{"formula": "hexagonal diamond Si", "sg": "P63/mmc", "xc": "GFN1-xTB (tight binding)", "C44 [GPa]": 34.64}
{"formula": "ordered Sc₀.₅Ga₀.₅N", "sg": "P4/mmm, tetragonal", "xc": "DFT-LDA", "C44 [GPa]": 158.3}
{"formula": "Li2TaSbO6", "sg": "P4/m", "xc": "PET-OMAD-S (machine-learned potential)", "C44 [GPa]": 68.77}
{"formula": "AlCu₂GaO₄", "sg": "P3̄m1, trigonal", "xc": "SevenNet-0 (machine-learned potential)", "C44 [GPa]": 24.16, "Voigt-Reuss-Hill Poisson ratio ν_VRH": 0.345, "longitudinal sound velocity v_l (polycrystalline) [km/s]": 6.586, "speed of sound (shear waves, polycrystal) [km/s]": 3.203, "Debye temperature derived from elastic moduli [K]": 484.8}
{"formula": "CdPdPtSb", "sg": "P3m1, trigonal", "xc": "PET-MAD-S 1.6 (machine-learned potential)", "C44 [GPa]": 51.58, "Voigt-Reuss-Hill Poisson ratio ν_VRH": 0.391}
{"formula": "CrMo₂N₃", "sg": "R3̄, rhombohedral", "xc": "MACE-MPA-0 (machine-learned potential)", "C44 [GPa]": 193.6, "Voigt-Reuss-Hill Poisson ratio ν_VRH": 0.293, "longitudinal sound velocity v_l (polycrystalline) [km/s]": 8.894, "speed of sound (shear waves, polycrystal) [km/s]": 4.809, "Debye temperature derived from elastic moduli [K]": 755.8}
{"formula": "PtSn₂", "sg": "Fm3̄m, cubic", "case": "at the lattice parameters of PtGa₂", "xc": "DFT (PBE)", "C44 [GPa]": 22.06, "Voigt-Reuss-Hill Poisson ratio ν_VRH": 0.456, "longitudinal sound velocity v_l (polycrystalline) [km/s]": 5.052, "speed of sound (shear waves, polycrystal) [km/s]": 1.436, "Debye temperature derived from elastic moduli [K]": 185.7}
{"formula": "Ru (ruthenium)", "sg": "Fm3̄m, cubic", "xc": "DFT (PBE)", "C44 [GPa]": 250.3, "Voigt-Reuss-Hill Poisson ratio ν_VRH": 0.245, "longitudinal sound velocity v_l (polycrystalline) [km/s]": 6.807, "speed of sound (shear waves, polycrystal) [km/s]": 3.958, "Debye temperature derived from elastic moduli [K]": 544.9, "measured": "Ru (A3, P63/mmc): Debye temperature = 580 K; Ru (P63/mmc): longitudinal speed of sound = 6.78 km/s (single crystal, 295 K), transverse speed of sound = 3.93 km/s (single crystal, 295 K); Ru (hcp, P63/mmc): Poisson's ratio = 0.25 (298 K, annealed)"}
{"formula": "As₂Re₃S₃", "sg": "P6̄2m, hexagonal", "xc": "PET-OMAD-S (machine-learned potential)", "C44 [GPa]": 49.96}
{"formula": "CuAu-ordered GaAs₀.₅Sb₀.₅", "sg": "P4̄m2, tetragonal", "xc": "optB88-vdW", "C44 [GPa]": 40.62, "Voigt-Reuss-Hill Poisson ratio ν_VRH": 0.243, "empirically predicted hardness H_V [GPa]": 4.795, "longitudinal sound velocity v_l (polycrystalline) [km/s]": 4.280, "speed of sound (shear waves, polycrystal) [km/s]": 2.494, "Debye temperature derived from elastic moduli [K]": 273.4}
{"formula": "Al₂Co₃Cu₃", "sg": "R3̄m, rhombohedral", "xc": "SevenNet-l3i5 (machine-learned potential)", "C44 [GPa]": 38.80, "Voigt-Reuss-Hill Poisson ratio ν_VRH": 0.395, "longitudinal sound velocity v_l (polycrystalline) [km/s]": 5.595, "speed of sound (shear waves, polycrystal) [km/s]": 2.328, "Debye temperature derived from elastic moduli [K]": 343.8}
{"formula": "AlLa₂NiO₆", "sg": "P4/mmm, tetragonal", "xc": "MACE-MPA-0 (machine-learned potential)", "C44 [GPa]": 117.0}
{"formula": "ZrN", "sg": "Fm-3m", "case": "on the lattice of TiN", "xc": "DFT (PBEsol)", "C44 [GPa]": 126.3, "Voigt-Reuss-Hill Poisson ratio ν_VRH": 0.330, "longitudinal sound velocity v_l (polycrystalline) [km/s]": 10.37, "speed of sound (shear waves, polycrystal) [km/s]": 5.230, "Debye temperature derived from elastic moduli [K]": 830.6, "measured": "unstrained ZrN (B1, Fm-3m): Debye temperature = 515 K (calorimetric, computed per mole of metal atoms, not per mole of all atoms, low-temperature specific heat)"}
{"formula": "ordered AlP₀.₅As₀.₅", "sg": "P3m1, trigonal", "xc": "PET-MAD-S 1.6 (machine-learned potential)", "C44 [GPa]": 35.85, "Voigt-Reuss-Hill Poisson ratio ν_VRH": 0.253, "empirically predicted hardness H_V [GPa]": 6.636, "longitudinal sound velocity v_l (polycrystalline) [km/s]": 6.600, "speed of sound (shear waves, polycrystal) [km/s]": 3.794, "Debye temperature derived from elastic moduli [K]": 449.5}
{"formula": "CuCoAl2", "sg": "I4/mmm", "xc": "PET-OMat-S (machine-learned potential)", "C44 [GPa]": 108.6, "Voigt-Reuss-Hill Poisson ratio ν_VRH": 0.300, "longitudinal sound velocity v_l (polycrystalline) [km/s]": 6.278, "speed of sound (shear waves, polycrystal) [km/s]": 3.358, "Debye temperature derived from elastic moduli [K]": 482.5}
{"formula": "Fe₂Pd₃Pt₃", "sg": "P4mm, tetragonal", "xc": "PET-OMat-S (machine-learned potential)", "C44 [GPa]": 101.1, "Voigt-Reuss-Hill Poisson ratio ν_VRH": 0.312, "longitudinal sound velocity v_l (polycrystalline) [km/s]": 4.351, "speed of sound (shear waves, polycrystal) [km/s]": 2.272, "Debye temperature derived from elastic moduli [K]": 308.3}